| crystal | symmetry | system | observed | method | calculated smallest direct gap [eV] | median energy of the optical transitions [eV] |
|---|---|---|---|---|---|---|
| Ba2BiTaO6 | R-3 | at 6 GPa | Ba2BiTaO6 (R-3): band gap 3.2 eV (film, 40 nm, optical absorption) | GW (G₀W₀@PBEsol) | 3.467 | 8.265 |